First-principles data

HSE06 gives ordered K<sub>1.5</sub>Na<sub>0.5</sub>N<sub>2</sub>Br (No. 8) a calculated bandgap of 0.00 eV. HSE06 gives SrSb<sub>2</sub>SnO<sub>6</sub> (No. 146) (+4.5% uniaxial strain along [0001]) a calculated bandgap of 4.37 eV. PBEsol predicts that Cd<sub>4</sub>Bi<sub>2</sub>O (cadmium bismuth oxide) (No. 139) has a calculated bandgap of 0.00 eV. r²SCAN predicts that ordered Cd<sub>0.75</sub>Zn<sub>0.25</sub>S<sub>0.25</sub>Te<sub>0.75</sub> (No. 38) has a calculated bandgap of 0.42 eV. HSE12 gives Zn<sub>3</sub>Mg<sub>3</sub>S<sub>4</sub>Se<sub>2</sub> (No. 99) (on the lattice of Mg3Cd3S4Se2) a calculated bandgap of 1.48 eV. LDA gives zinc-blende CdSe (No. 216) a calculated bandgap of 0.37 eV. In the lab, CdSe (F-43m) shows a band gap of 1.7 eV (zincblende, 300 K). r²SCAN+SOC predicts that InOF (No. 14) has a calculated bandgap of 1.69 eV. HSE06 predicts that B19 IrMo (No. 51) (+2% biaxial strain in the (001) plane) has a calculated bandgap of 0.00 eV. Measurements on unstrained IrMo (Pmma) find a band gap of 0 eV (a metal, no gap). evGW@r²SCAN gives ordered In<sub>0.5</sub>Ga<sub>0.5</sub>Y<sub>2</sub>N<sub>3</sub> (No. 8) a calculated bandgap of 2.07 eV. r²SCAN0 gives GaCdSbSe (No. 160) (-1% biaxial strain in the (0001) plane) a calculated bandgap of 1.72 eV. evGW0@PBEsol predicts that BiCa<sub>2</sub>Ba<sub>2</sub>Te<sub>2</sub>Br (No. 139) has a calculated bandgap of 1.41 eV. optB88-vdW gives Ca<sub>2</sub>Rh<sub>2</sub>Hg intermetallic (No. 71) a calculated bandgap of 0.00 eV. HISS+SOC predicts that CuLaOS (No. 67) has a calculated bandgap of 2.82 eV. Experiment gives CuLaOS (P4/nmm) a band gap of 3.1 eV (298 K). HSE06 gives KTaO<sub>3</sub> (potassium tantalum oxide) (No. 65) a calculated bandgap of 3.63 eV. In the lab, KTaO3 (perovskite, Pm-3m) shows a band gap of 3.5 eV (approximate). HSE06 gives HfZr<sub>2</sub>N<sub>3</sub> (hafnium zirconium nitride) (No. 187) a calculated bandgap of 0.00 eV. r²SCAN+rVV10 gives Ni<sub>2</sub>PdO<sub>4</sub> (nickel palladium oxide) (No. 65) a calculated bandgap of 1.47 eV. HSE06@PBE gives RuAl<sub>2</sub> intermetallic (No. 70) (at 2 GPa) a calculated bandgap of 0.53 eV. In the lab, RuAl2 (Fddd) at ambient pressure shows a band gap of 0.3 eV (polycrystal, 95% dense, Arrhenius fit of resistivity above 500 K). r²SCAN gives YSc<sub>2</sub>In<sub>3</sub> intermetallic (No. 123) a calculated bandgap of 0.00 eV. SCAN0 predicts that ordered Mg<sub>2</sub>Sn<sub>0.5</sub>Ge<sub>0.5</sub>O<sub>4</sub> (No. 216) has a calculated bandgap of 5.51 eV. PBEsol+DMFT predicts that FeNi<sub>5</sub> intermetallic (No. 189) has a calculated bandgap of 0.00 eV. PBEsol predicts that K3Cu3P2 (R-3m) (at 4 GPa) has a calculated bandgap of 0.97 eV. r²SCAN+rVV10+SOC gives CsK<sub>2</sub>InCl<sub>6</sub> (cesium potassium indium chloride) (No. 146) a calculated bandgap of 4.42 eV. HISS predicts that Sr<sub>2</sub>N<sub>2</sub>Cl (No. 15) (-3% biaxial strain in the (001) plane) has a calculated bandgap of 0.00 eV. EV93 gives Zn<sub>2</sub>AcPAs<sub>4</sub> (No. 121) a calculated bandgap of 0.00 eV. PBEsol+D3(BJ) gives RbLi2OCl (P4/mmm) a calculated bandgap of 2.04 eV. vdW-DF-C09 gives ZrSnPtS<sub>6</sub> (zirconium tin platinum sulfide) (No. 8) (on the lattice of ZrSnPtSe6) a calculated bandgap of 0.90 eV. HSE06 predicts that CuLuSe<sub>2</sub> (copper lutetium selenide) (No. 156) (on the lattice of CuGaSe2) has a calculated bandgap of 1.18 eV. HISS predicts that ordered Cd<sub>0.25</sub>Hg<sub>0.75</sub>Te<sub>0.75</sub>Se<sub>0.25</sub> (No. 8) has a calculated bandgap of 0.59 eV. HSE03 gives AuAgBr<sub>2</sub>Cl<sub>2</sub> (No. 2) (-4.5% biaxial strain in the (001) plane) a calculated bandgap of 1.15 eV. HSE06 gives MgAg<sub>2</sub>SnTe<sub>4</sub> (magnesium silver tin telluride) (No. 82) (-1.2% uniaxial strain along [100]) a calculated bandgap of 1.15 eV. LDA predicts that ordered In<sub>0.75</sub>Ga<sub>0.25</sub>P<sub>0.75</sub>As<sub>0.25</sub> (No. 25) (on the lattice of In3GaP3Sb) has a calculated bandgap of 0.00 eV. HSE06 predicts that CaLaAuZn (F-43m) has a calculated bandgap of 0.00 eV.